Simulation summary

When GeNb3Te6 (Pnma) is calculated with r2SCAN+D4 (remark: the magnetic order is undecided), the largest atomic magnetic moment is 0.18 μ_B, the μ_0M_s is 0.00 T, the abs(P(E_F)) is 0.00 % and the lowest energy among non-FM spin configurations, referenced to FM is -4 meV per magnetic atom.
When Al8PdSi7O28 (P1, triclinic) is calculated with DFT (r2SCAN), the largest atomic magnetic moment is 1.50 μ_B and the μ_0M_s is 0.10 T.
When FeTlF6 (R-3, rhombohedral) is calculated with hybrid DFT (HSE06), the largest atomic magnetic moment is 4.13 μ_B, the μ_0M_s is 0.00 T and the lowest energy among non-FM spin configurations, referenced to FM is -10 meV per magnetic atom.
When Ca12V7ReO32 (P1) is calculated with DFT (r2SCAN) (remark: the magnetic order is undecided), the largest atomic magnetic moment is 0.70 μ_B, the μ_0M_s is 0.04 T and the lowest energy among non-FM spin configurations, referenced to FM is 0.0 meV per magnetic atom.
When Nb4NiSe8 (P63/mmc, hexagonal) is calculated with DFT (r2SCAN), the largest atomic magnetic moment is 1.18 μ_B, the μ_0M_s is 0.08 T, the abs(P(E_F)) is 5 % and the lowest energy among non-FM spin configurations, referenced to FM is 26 meV per magnetic atom.
We ran r2SCAN+rVV10 on Co2Mg3Y4 (P2/m, monoclinic) and found that its largest atomic magnetic moment is 1.28 μ_B, its μ_0M_s is 0.00 T, its abs(P(E_F)) is 0.00 % and its lowest energy among non-FM spin configurations, referenced to FM is -4 meV per magnetic atom.
When NbBa2F8 (Cm, monoclinic) is calculated with DFT (r2SCAN), the largest atomic magnetic moment is 0.49 μ_B, the μ_0M_s is 0.00 T and the lowest energy among non-FM spin configurations, referenced to FM is -11 meV per magnetic atom.
When Ni5Fe2 (C2/c, monoclinic) is calculated with DFT (r2SCAN), the largest atomic magnetic moment is 3.08 μ_B, the μ_0M_s is 1.46 T, the abs(P(E_F)) is 67 % and the lowest energy among non-FM spin configurations, referenced to FM is 46 meV per magnetic atom.
When dehydrated dioptase (copper(II) metasilicate) is calculated with DFT (r2SCAN), the largest atomic magnetic moment is 0.67 μ_B, the μ_0M_s is 0.00 T and the lowest energy among non-FM spin configurations, referenced to FM is -22 meV per magnetic atom.
When FeMoTa4 (Cmmm, orthorhombic) is calculated with DFT (r2SCAN), the largest atomic magnetic moment is 1.63 μ_B, the μ_0M_s is 0.00 T, the abs(P(E_F)) is 0.00 % and the lowest energy among non-FM spin configurations, referenced to FM is -18 meV per magnetic atom.
We ran DFT (r2SCAN) on Al4Ti2Ho (I4/mmm, tetragonal) (remark: 4f moments left out) and found that its largest atomic magnetic moment is 0.66 μ_B, its μ_0M_s is 0.00 T, its abs(P(E_F)) is 0.00 % and its lowest energy among non-FM spin configurations, referenced to FM is -11 meV per magnetic atom.
We ran DFT (r2SCAN) on Ga5Co6Fe (P-3m1, trigonal) (remark: the magnetic order is undecided) and found that its largest atomic magnetic moment is 3.01 μ_B, its μ_0M_s is 0.00 T, its abs(P(E_F)) is 0.00 % and its lowest energy among non-FM spin configurations, referenced to FM is -1 meV per magnetic atom.
When monoclinic FeAsO4 (P21/c) is calculated with hybrid DFT (HSE06), the largest atomic magnetic moment is 3.93 μ_B, the μ_0M_s is 0.00 T and the lowest energy among non-FM spin configurations, referenced to FM is -30 meV per magnetic atom. When FeAsO4 (P21/c) is measured, the ordered moment is 4.01 μB (for Fe, 4.2 K, time-of-flight neutron powder diffraction).
When Nb4VSe8 (P63/mmc) is calculated with DFT (r2SCAN) (remark: the magnetic order is undecided), the largest atomic magnetic moment is 1.92 μ_B, the μ_0M_s is 0.00 T, the abs(P(E_F)) is 0.00 % and the lowest energy among non-FM spin configurations, referenced to FM is -3 meV per magnetic atom.
We ran DFT (r2SCAN) on Ga4Cu4Ti3 (Immm, orthorhombic) and found that its largest atomic magnetic moment is 0.51 μ_B, its μ_0M_s is 0.00 T, its abs(P(E_F)) is 0.00 % and its lowest energy among non-FM spin configurations, referenced to FM is -10 meV per magnetic atom.
When Nb3MnS6 (P6322, hexagonal) is calculated with DFT (r2SCAN), the largest atomic magnetic moment is 4.13 μ_B, the μ_0M_s is 0.27 T, the abs(P(E_F)) is 55 % and the lowest energy among non-FM spin configurations, referenced to FM is 19 meV per magnetic atom.
When Pt6Ni5V (Cmmm, orthorhombic) is calculated with DFT (r2SCAN), the largest atomic magnetic moment is 0.92 μ_B, the μ_0M_s is 0.33 T and the abs(P(E_F)) is 56 %.
We ran DFT (r2SCAN) on Au8CrO4(AsO4)7 (C2) (remark: the magnetic order is undecided) and found that its largest atomic magnetic moment is 0.68 μ_B and its μ_0M_s is 0.02 T.
When MgY2O (R-3m, rhombohedral) is calculated with DFT (r2SCAN), the largest atomic magnetic moment is 0.12 μ_B, the μ_0M_s is 0.00 T and the abs(P(E_F)) is 0.00 %.
When Ti7W(CO3)16 (P-1) is calculated with DFT (r2SCAN), the largest atomic magnetic moment is 0.69 μ_B, the μ_0M_s is 0.00 T and the lowest energy among non-FM spin configurations, referenced to FM is -7 meV per magnetic atom.
When Co16Sc6Si7 (Fm-3m, cubic) is calculated with DFT (r2SCAN), the largest atomic magnetic moment is 1.24 μ_B, the μ_0M_s is 0.00 T, the abs(P(E_F)) is 0.00 % and the lowest energy among non-FM spin configurations, referenced to FM is -17 meV per magnetic atom.
We ran DFT (r2SCAN) on Zr7RuPd16Ga8 (Fm-3m) and found that its largest atomic magnetic moment is 1.38 μ_B, its μ_0M_s is 0.03 T, its abs(P(E_F)) is 8 % and its lowest energy among non-FM spin configurations, referenced to FM is 27 meV per magnetic atom.
We ran DFT (r2SCAN) on Ba8Sr8Ca7SnMo8O48 (F-43m) (remark: the magnetic order is undecided) and found that its largest atomic magnetic moment is 0.15 μ_B, its μ_0M_s is 0.02 T and its abs(P(E_F)) is 78 %.
When ordered Sr0.125Ca0.875VO2 (C2, monoclinic) is calculated with DFT (r2SCAN), the largest atomic magnetic moment is 2.14 μ_B, the μ_0M_s is 0.00 T and the lowest energy among non-FM spin configurations, referenced to FM is -168 meV per magnetic atom.